First-principles data

LiBaF3 (Pm-3m), +3% uniaxial strain along [001], other dimensions held
functional: GW (G0W0 from PBE)
calculated lowest direct bandgap: 9.684 eV
experimental value: unstrained LiBaF3 (Pm-3m): optical gap 10.08 eV (single crystal, VUV absorption edge)

3C-silicon carbide (No. 216), shear strain of +3.6% between the [001] and [110] directions
functional: GFN1-xTB (tight binding)
remark: doubtful
CBM effective mass: 0.43 m_e
experimental value: unstrained SiC (zincblende, F-43m): electron mass 0.31 m_e

AlBAs₂ (No. 115)
functional: PBE+D3(BJ)
cell volume per atom: 18 Å³ per atom

LuNi₂Ga₂ (No. 139)
functional: DFT (r2SCAN)
cell volume per atom: 16 Å³ per atom

In (I4/mmm)
functional: DFT (r2SCAN)
density of states within about 0.2 eV of the Fermi energy: 0.423 states/eV per atom
Fermi-surface average of vF: 15.75 10⁵ m/s

delafossite CuAlO2 (R-3m), at 6 GPa
functional: DFT-PBEsol
Hill-averaged shear modulus GH: 84.17 GPa
VRH-averaged elastic modulus E: 222.4 GPa
elastic tensor component C11: 336.7 GPa
elastic tensor component C12: 92.00 GPa
elastic tensor component C13: 111.7 GPa

cubic rubidium sulfide, external pressure of 8 GPa
functional: PET-OMat-S (machine-learned potential)
cell volume per atom: 30 Å³ per atom
experimental value: Rb2S (Fm-3m) at ambient pressure: volume 37.31 Å³/atom (diffraction)

cuprite (cuprous oxide), external pressure of 4 GPa
functional: DFT (LDA)
calculated lowest direct bandgap: 0.590 eV
experimental value: Cu2O (Pn-3m) at ambient pressure: band gap 2.0 eV (0 K)

TaWMo2 (Fm-3m)
functional: EAM (force field)
Hill-averaged shear modulus GH: 112.1 GPa
VRH-averaged elastic modulus E: 293.0 GPa
elastic tensor component C11: 396.6 GPa
elastic tensor component C12: 182.3 GPa
elastic tensor component C44: 115.5 GPa
νH: 0.307

Rb2PdC2 (P-3m1)
functional: DFT-PBEsol
Hill-averaged shear modulus GH: 14.90 GPa
VRH-averaged elastic modulus E: 39.15 GPa
elastic tensor component C11: 36.14 GPa
elastic tensor component C12: 17.45 GPa
elastic tensor component C13: 10.22 GPa

B2 ScCu (Pm-3m)
functional: DFT-PBEsol
bulk modulus K: 98 GPa

LiBeAs (No. 129)
functional: HSE06@PBE
calculated bandgap: 1.6 eV

barium nitride hydride (No. 166), -1% (0001) biaxial strain
functional: HSE06@PBE
calculated bandgap: 2.0 eV

Li₂CuAs (No. 194), cell parameters taken from Li₂CuP
functional: optB88-vdW
density of states within about 0.2 eV of the Fermi energy: 0.083 states/eV per atom

AgPt (P4/mmm)
functional: DFT-PBEsol
theoretical density: 16.00 g cm⁻³
mean nearest-neighbour distance: 2.747 Å
average nearest-neighbor distance around Pt (CN = 12): 2.814 Å
average nearest-neighbor distance around Ag (CN = 12): 2.814 Å

Al3AsSb2 (P3m1), +1.5% uniaxial strain along [0001]
functional: DFT-PBEsol
CBM effective mass: 0.09 m_e

WNbAlC (No. 187)
functional: DFT-PBEsol
bulk resistivity at room temperature: 20 μΩ·cm

aluminum nitride
functional: SevenNet-0 (machine-learned potential)
cell volume per atom: 11 Å³ per atom
experimental value: volume 10.43 Å³/atom (diffraction)

full-Heusler LiIrGa₂, external pressure of 6 GPa
functional: DFT (r2SCAN)
density of states within about 0.2 eV of the Fermi energy: 0.335 states/eV per atom
Fermi-surface average of vF: 8.999 10⁵ m/s

HfNbN2 (P-6m2)
functional: DFT (LDA)
cell volume per atom: 11 Å³ per atom

TaW₂ (No. 164)
functional: DFT-PBEsol
cell volume per atom: 16 Å³ per atom

In2GaAs3 (P-3m1)
functional: HSE03
calculated bandgap: 0.0 eV

TaW (No. 129), superlattice with 4/4 periodicity
functional: WC
density of states within about 0.4 eV of the Fermi energy: 0.654 states/eV per atom

BaAu₂ (No. 191), +1% (101̄0) biaxial strain
functional: DFT-PBEsol
unit cell dimension c: 4.169 Å
theoretical density: 10.72 g cm⁻³
mean nearest-neighbour distance: 2.978 Å
distance from gold to the closest atom in its first coordination shell: 2.756 Å
maximum first-shell bond length around gold: 2.758 Å
strain along the (101̄0) plane normal: -1.063 %
experimental value: unstrained BaAu2 (P6/mmm): a = 4.804, c = 4.119 Å

AlBN2 (P3m1), -2.25% uniaxial strain along [1-100]
functional: DFT-PBEsol
mean lateral strain ε_lat: 0.531 %

ScAlN₂ (No. 166)
functional: DFT-PBEsol
remark: without LO-TO splitting
maximum zone-center phonon frequency (no LO-TO splitting): 740 1/cm

Nb₄CN₃ (No. 123)
functional: DFT-PBEsol
formation energy per atom: -1.0 eV atom⁻¹

tantalum phosphide (No. 187)
functional: DFT-PBEsol
cell volume per atom: 15 Å³ per atom

BaCd (No. 166)
functional: DFT (LDA)
cell volume per atom: 34 Å³ per atom

aluminum, external pressure of 3 GPa
functional: DFT-PBEsol
elastic tensor component C44: 46.24 GPa
νH: 0.314
polycrystalline P-wave velocity: 7.264 km s⁻¹
transverse wave speed cT in a polycrystalline solid: 3.782 km s⁻¹
elastic Debye temperature θD: 503.8 K
experimental value: Al (Fm-3m) at ambient pressure: Poisson's ratio 0.33 (>99.5% pure), longitudinal speed of sound 6420 m/s (298 K, rolled); Al (fcc, Fm-3m) at ambient pressure: C44 28.2 GPa (single crystal), transverse speed of sound 3.13 km/s (resonant ultrasound spectroscopy), Debye temperature 428 K

CaMg3O4 (Pm-3m)
functional: DFT-PBEsol
Hill-averaged shear modulus GH: 106.1 GPa
VRH-averaged elastic modulus E: 255.3 GPa
largest normal-mode wavenumber at the simulation cell's Brillouin-zone center: 578.2 1/cm
excess enthalpy over a mechanical mixture of Fm3̄m CaO and Fm3̄m MgO: 138.4 meV/atom
νH: 0.203
polycrystalline P-wave velocity: 9.081 km s⁻¹

Ti2HfC3 (I4/mmm), on the lattice of Ti2VC3
functional: DFT (LDA)
density of states within about 0.2 eV of the Fermi energy: 0.121 states/eV per atom